DFT results

tetragonal MgO<sub>7</sub>Pb<sub>2</sub>Sr<sub>2</sub> (space group P-42<sub>1</sub>m) by HSE03 => calculated smallest direct gap 2.608 eV
tetragonal K<sub>3</sub>Nb<sub>2</sub>O<sub>9</sub>Ta (space group P4mm) by PBEsol => calculated smallest direct gap 2.327 eV
monoclinic Al<sub>2</sub>BaO<sub>6</sub>Ti (space group P2<sub>1</sub>/m) by PBEsol => calculated smallest direct gap 2.013 eV
tetragonal lead zirconate (space group P4mm) by HSE06 => calculated smallest direct gap 3.711 eV
zirconium nitride chloride, isolated sheet, in-plane uniaxial ε = +1.5%, ⊥ shortest lattice translation, other dimensions kept constant by GLLB-SC => calculated smallest direct gap 3.683 eV
ScNbO4 (space group P-4m2) by PBEsol => calculated smallest direct gap 2.175 eV; vs experiment: ScNbO4 (monoclinic wolframite-type, P2/c): band gap 4.8 eV (powder, UV-vis diffuse reflectance)
monoclinic GaInS<sub>3</sub> (space group C2/m), under biaxial strain of +1% in the (001) plane by HSE06@PBE => calculated smallest direct gap 1.674 eV; vs experiment: unstrained GaInS3 (P61): band gap 2.73 eV (imaging spectroscopic ellipsometry)
monoclinic O<sub>6</sub>Si<sub>2</sub>Sn (space group C2) by HSE06@PBE => calculated smallest direct gap 5.431 eV
Mg2SnSiO6 (space group R3), +2.4% uniaxial strain along [0001] by HSEsol => calculated smallest direct gap 5.024 eV
alpha-quartz silica, under biaxial strain of +0.75% in the (0001) plane by HSE06@PBE => calculated smallest direct gap 7.937 eV; vs experiment: unstrained SiO2 (P42/mnm): optical gap 8.75 eV (single crystal, 290 K, optical absorption threshold)
orthorhombic Ge<sub>2</sub>Si<sub>3</sub>Sn (space group Imm2), under biaxial strain of +2.4% in the (001) plane by B3PW91 => calculated smallest direct gap 0.987 eV
tetragonal tantalum pentafluoride (space group I4/m) by HSE06@PBE => calculated smallest direct gap 7.587 eV
SnSSe (space group P-3m1) by PBE+D3(BJ) => calculated smallest direct gap 0.941 eV
trigonal Be<sub>2</sub>CdHgS<sub>4</sub> (space group P3m1), [0001] axis strained uniaxially by +0.75% by HSE06@PBE => calculated smallest direct gap 1.807 eV
monoclinic ordered Ge<sub>0.25</sub>Si<sub>0.75</sub>O<sub>2</sub> (space group C2) by SCAN => calculated smallest direct gap 5.414 eV
cubic F<sub>6</sub>KNaZn<sub>2</sub> (space group Fm-3m) by HSE06@PBE => calculated smallest direct gap 5.875 eV
trigonal Cd<sub>2</sub>Ga<sub>2</sub>O<sub>5</sub> (space group P-3m1), at 6 GPa by rev-vdW-DF2 => calculated smallest direct gap 0.949 eV
zinc-blende ZnS (space group F-43m), sheared by +3.6% between the [001] and [110] axes by GW (G0W0 from PBE) => calculated smallest direct gap 3.250 eV; vs experiment: unstrained ZnS (cubic, F-43m): band gap 3.68 eV (298 K)
antifluorite potassium telluride, under biaxial strain of +1% in the (110) plane by PBEsol => calculated smallest direct gap 2.039 eV
Mg3PAs (space group Cmme) by GW (G0W0 from PBE) => calculated smallest direct gap 1.206 eV
orthorhombic O<sub>6</sub>PbSc<sub>2</sub>Zr (space group Pmn2<sub>1</sub>), [100] axis strained uniaxially by +4.5% by HSE06 => calculated smallest direct gap 4.502 eV
BaAg2Se2 (space group P-3m1) by PBEsol => calculated smallest direct gap 0.415 eV
trigonal ordered Mg<sub>0.5</sub>Zn<sub>0.5</sub>O (space group P3m1), biaxially strained by +2% in the (10-10) plane, cell otherwise fixed by HSE06@PBE => calculated smallest direct gap 3.277 eV; vs experiment: Mg0.5Zn0.5O (alloy, P63mc): band gap 4.5 eV (film)
ThTi2O6 (space group C2/c), +0.5% uniaxial strain along [010] by HSE06 => calculated smallest direct gap 5.067 eV
trigonal ordered Ga<sub>0.5</sub>Al<sub>0.5</sub>As (space group P3m1) by HSE06@PBE => calculated smallest direct gap 1.280 eV
orthorhombic hafnium germanate (space group Pmn2<sub>1</sub>) by PBEsol => calculated smallest direct gap 4.013 eV
rhombohedral thallium bismuth sulfide (space group R-3m), at 0.5 GPa by HSE06@PBE => calculated smallest direct gap 0.834 eV; vs experiment: TlBiS2 (R-3m) at ambient pressure: band gap 0.4 eV
1T-HfS2 (space group P-3m1), +0.8% biaxial strain in the (0001) plane by HSE06@PBE => calculated smallest direct gap 2.806 eV
rhombohedral bismuth sulfide (space group R-3m), biaxially strained by +1.5% in the (0001) plane, cell otherwise fixed by r2SCAN+D4 => calculated smallest direct gap 1.036 eV; vs experiment: Bi2S3 (Pnma): smallest direct gap 1.7 eV (electrodeposited film)
orthorhombic tantalum pentoxide (space group Pmmn) by HSE06@PBE => calculated smallest direct gap 4.680 eV; vs experiment: Ta2O5 (Amm2): band gap 4.0 eV (powder, diffuse reflectance)
cubic AgLiSe (space group F-43m), lattice parameters set to LiAgS values by HSE06 => calculated smallest direct gap 1.405 eV
In5P3As2 (space group I-4m2) by HSE06 => calculated smallest direct gap 1.010 eV; vs experiment: In5P3As2 (alloy, F-43m): band gap 0.93 eV (film, 4 K, photoluminescence)